compound & symmetry & case & functional & volume [Å3/atom] & measured \\
\hline
Ge5 Hf1 N8 & I-4 & - & PET-MAD-S 1.6 (machine-learned potential) & 11.9 & - \\
Mo4 N6 Ru1 Zr1 & P3m1 & - & SevenNet-0 (machine-learned potential) & 10.5 & - \\
W5GeSi9 & Fmm2 & -2% biaxial strain in the (001) plane & MACE-MPA-0 (machine-learned potential) & 13.3 & - \\
WC-type WN & - & uniaxial strain ε = -1.6% along [1-100] & SevenNet-0 (machine-learned potential) & 10.4 & unstrained WN (P-6m2): volume 10.23 Å³/atom (diffraction) \\
Al1 Ba2 O6 V1 & Pmm2 & - & GGA-PBEsol & 12.1 & - \\
La2Fe2Zn3Sn & Cmcm & - & GGA-PBE & 21.2 & - \\
perovskite Sc3AlN & - & - & GGA-PBE & 17.3 & - \\
Mo1 Se8 Ta1 W2 & Pmm2 & ε_biax = +1% in the (010) plane & GFN1-xTB (tight binding) & 19.1 & - \\
Cu1 Li1 O6 Os2 & R32 & - & AM05 & 10.0 & - \\
Ge1 O6 Si2 & C2 & - & MACE-MPA-0 (machine-learned potential) & 13.6 & - \\
Al2 Ga1 O6 Y1 & R32 & ε_biax = +3% in the (0001) plane & GGA-PBE & 11.0 & - \\
Ni3 Pt1 Si4 & Pm & ε_biax = -1.5% in the (001) plane & revPBE & 13.0 & - \\